Task: estimate the r²SCAN+SOC result for the La-In compound LaIn3 [No. 221].
Answer: density of electronic states g(E) within roughly 0.2 eV on either side of the Fermi level 0.504 states/eV per atom, arithmetic mean of the Voigt and Reuss shear moduli 30.79 GPa, VRH Young's modulus 77.83 GPa, elastic constant C11 93.07 GPa, elastic constant C12 35.90 GPa and elastic constant C44 32.35 GPa

Task: estimate the r2SCAN result for BCZn [No. 187].
Answer: density of electronic states g(E) within roughly 0.2 eV on either side of the Fermi level 0.244 states/eV per atom

Q: What does PBE+D3(BJ) give for ScB3N4 [P-6m2] (on the lattice of AlB3N4)?
A: The density of electronic states g(E) within roughly 0.2 eV on either side of the Fermi level is 0.165 states/eV per atom.

Task: estimate the r2SCAN result for 2H-NbSe2 [No. 194].
Answer: density of electronic states g(E) within roughly 0.2 eV on either side of the Fermi level 0.877 states/eV per atom

Task: estimate the LDA result for MnCoNi6 [P4/mmm] (+0.8% biaxial strain in the (001) plane).
Answer: density of electronic states g(E) within roughly 0.2 eV on either side of the Fermi level 1.285 states/eV per atom, degree of spin polarisation around E_F -55.72 % and maximum local spin moment 3.184 μ_B

Q: What does PBE give for the Fe-Pt-Ni compound Fe4PtNi3 [No. 12]?
A: The density of electronic states g(E) within roughly 0.2 eV on either side of the Fermi level is 0.640 states/eV per atom, the degree of spin polarisation around E_F is -47.55 % and the maximum local spin moment is 2.732 μ_B.

Q: What does PBE give for the hafnium titanium nitride Hf2TiN3 [No. 71] (+1.6% biaxial strain in the (001) plane, other dimensions held)?
A: The density of electronic states g(E) within roughly 0.2 eV on either side of the Fermi level is 0.405 states/eV per atom, the energy relative to the unstrained structure is 10.66 meV atom⁻¹ and the average in-plane stress (σ_xx + σ_yy)/2 (tensile > 0) is 9.468 GPa.

Task: estimate the revPBE result for the Ni-Mg-Sn compound Ni4MgSn [No. 187] (at 10 GPa).
Answer: density of electronic states g(E) within roughly 0.2 eV on either side of the Fermi level 0.675 states/eV per atom

Q: What does rev-vdW-DF2 give for STeTi [No. 156]?
A: The density of electronic states g(E) within roughly 0.2 eV on either side of the Fermi level is 0.508 states/eV per atom.

Task: estimate the PBEsol result for MnFePtPd5 [Pmmm].
Answer: density of electronic states g(E) within roughly 0.2 eV on either side of the Fermi level 0.778 states/eV per atom, degree of spin polarisation around E_F -11.38 % and maximum local spin moment 3.847 μ_B

Q: What does r2SCAN give for the Hf-Mo-Sn compound Hf3Mo3Sn2 [No. 155] (-2.4% biaxial strain in the (11-20) plane)?
A: The density of electronic states g(E) within roughly 0.2 eV on either side of the Fermi level is 0.813 states/eV per atom, the energy relative to the unstrained structure is 17.07 meV atom⁻¹ and the average in-plane stress (σ_xx + σ_yy)/2 (tensile > 0) is -6.494 GPa.

Task: estimate the PBEsol result for cubic O3RuSr [No. 221] (at 2.5 GPa).
Answer: density of electronic states g(E) within roughly 0.2 eV on either side of the Fermi level 0.591 states/eV per atom, degree of spin polarisation around E_F 7.95 % and maximum local spin moment 0.734 μ_B
Measurements on O3RuSr (Pnma) at ambient pressure find an ordered moment of 1.4 μB (for Ru, neutron powder diffraction).

Task: estimate the PBE result for the iron cobalt aluminum arsenide FeCoAl2As2 [No. 166] (-2% biaxial strain in the (11-20) plane).
Answer: density of electronic states g(E) within roughly 0.2 eV on either side of the Fermi level 0.642 states/eV per atom, degree of spin polarisation around E_F -24.03 %, maximum local spin moment 0.297 μ_B, energy relative to the unstrained structure 8.450 meV atom⁻¹ and average in-plane stress (σ_xx + σ_yy)/2 (tensile > 0) -4.476 GPa

Q: What does PBE give for Zn2Ge2C3 [R3m]?
A: The density of electronic states g(E) within roughly 0.2 eV on either side of the Fermi level is 0.161 states/eV per atom.

Q: What does LDA give for ZrTaSi2 [P21/m]?
A: The density of electronic states g(E) within roughly 0.2 eV on either side of the Fermi level is 0.463 states/eV per atom.

Q: What does r2SCAN give for the Sm-Co-Al compound SmCo2Al3 [No. 191] (remark: doubtful: the run may have ended in a false, metastable or unconverged electronic or spin state)?
A: The density of electronic states g(E) within roughly 0.2 eV on either side of the Fermi level is 1.760 states/eV per atom, the degree of spin polarisation around E_F is 37.06 % and the maximum local spin moment is 5.325 μ_B.

Task: estimate the PBEsol result for the Fe-Ni compound Fe5Ni [No. 65] (+6.75% shear strain between [100] and [010]).
Answer: density of electronic states g(E) within roughly 0.2 eV on either side of the Fermi level 0.916 states/eV per atom, degree of spin polarisation around E_F -47.80 % and maximum local spin moment 2.741 μ_B

Task: estimate the vdW-DF-cx result for the manganese cobalt silicide Mn3CoSi4 [No. 146] (-3% uniaxial strain along [0001], other dimensions held).
Answer: density of electronic states g(E) within roughly 0.2 eV on either side of the Fermi level 0.718 states/eV per atom, degree of spin polarisation around E_F -0.69 % and maximum local spin moment 0.403 μ_B

Task: estimate the PBE+D3(BJ) result for HfSnVTe6 [P3m1].
Answer: density of electronic states g(E) within roughly 0.2 eV on either side of the Fermi level 0.589 states/eV per atom, degree of spin polarisation around E_F 42.93 % and maximum local spin moment 1.514 μ_B

Task: estimate the LDA result for AuAg7InPb [Pm].
Answer: density of electronic states g(E) within roughly 0.2 eV on either side of the Fermi level 0.302 states/eV per atom

Task: estimate the PBEsol result for AlAsC2Ti4 [No. 187] (+2% uniaxial strain along [1-100]).
Answer: density of electronic states g(E) within roughly 0.2 eV on either side of the Fermi level 0.515 states/eV per atom, energy relative to the unstrained structure 2.886 meV atom⁻¹ and uniaxial normal stress (compression negative) 3.257 GPa

Q: What does PBEsol give for Sn2CGe [P3m1] (+1% uniaxial strain along [0001])?
A: The density of electronic states g(E) within roughly 0.2 eV on either side of the Fermi level is 0.255 states/eV per atom and the mean Fermi velocity ⟨v_F⟩ is 4.007 10⁵ m/s.

Q: What does PBEsol give for BiRuO3 [R3c] (-1.5% uniaxial strain along [0001])?
A: The density of electronic states g(E) within roughly 0.2 eV on either side of the Fermi level is 0.596 states/eV per atom, the energy relative to the unstrained structure is 1.540 meV atom⁻¹ and the uniaxial normal stress (compression negative) is -2.668 GPa.

Task: estimate the LDA result for ordered In0.5Ga0.5 [No. 39] (-1.2% uniaxial strain along [001]).
Answer: density of electronic states g(E) within roughly 0.2 eV on either side of the Fermi level 0.233 states/eV per atom, energy relative to the unstrained structure 0.694 meV atom⁻¹ and uniaxial normal stress (compression negative) -0.711 GPa

Q: What does PBEsol give for L12 Au3Cu (remark: doubtful)?
A: The density of electronic states g(E) within roughly 0.2 eV on either side of the Fermi level is 0.244 states/eV per atom.

Q: What does PBE+SOC give for Ir2Pd [I4/mmm] (+1.6% biaxial strain in the (001) plane, other dimensions held)?
A: The density of electronic states g(E) within roughly 0.2 eV on either side of the Fermi level is 1.256 states/eV per atom and the mean Fermi velocity ⟨v_F⟩ is 3.710 10⁵ m/s.

Q: What does rev-vdW-DF2 give for PbZnBiCl [P-6m2] (on the lattice of PbZnBiBr)?
A: The density of electronic states g(E) within roughly 0.2 eV on either side of the Fermi level is 0.290 states/eV per atom.

Task: estimate the LDA result for As2Se3V3 [No. 189] (remark: not the ground state).
Answer: density of electronic states g(E) within roughly 0.2 eV on either side of the Fermi level 0.831 states/eV per atom, degree of spin polarisation around E_F 40.61 % and maximum local spin moment 1.177 μ_B

Task: estimate the PW91 result for Ni2GaAl [P4/mmm].
Answer: density of electronic states g(E) within roughly 0.2 eV on either side of the Fermi level 0.425 states/eV per atom and mean Fermi velocity ⟨v_F⟩ 6.930 10⁵ m/s

Q: What does LDA give for ordered Zr0.5Ti0.5Pb [No. 51] (+1% uniaxial strain along [100])?
A: The density of electronic states g(E) within roughly 0.2 eV on either side of the Fermi level is 0.540 states/eV per atom, the energy relative to the unstrained structure is 0.521 meV atom⁻¹ and the uniaxial normal stress (compression negative) is 0.715 GPa.

Q: What does PBE give for the iron ruthenium nickel boride Fe2RuNiB2 [No. 42]?
A: The density of electronic states g(E) within roughly 0.2 eV on either side of the Fermi level is 0.798 states/eV per atom, the degree of spin polarisation around E_F is -29.95 % and the maximum local spin moment is 2.088 μ_B.

Q: What does r2SCAN give for the W-Mo compound W3Mo4 [No. 166]?
A: The density of electronic states g(E) within roughly 0.2 eV on either side of the Fermi level is 0.717 states/eV per atom.